DFT results

1. AlB5N6 (P-62m, #189), +3% biaxial strain parallel to (0001): PBE+D3(BJ) volume per atom 10.0 Å3/atom
2. hcp Mg (P63/mmc), -1.5% biaxial strain in the (10-10) plane: PBE volume per atom 22.4 Å3/atom; vs lab value: unstrained Mg (P63/mmc): volume = 23.79 Å³/atom (diffraction)
3. CuAu-ordered GaAs0.5Sb0.5: PET-OMat-S (machine-learned potential) volume per atom 26.9 Å3/atom
4. NbO5Ta (P21/m, #11), uniaxially strained by -2.4% along [010]: PBEsol volume per atom 13.7 Å3/atom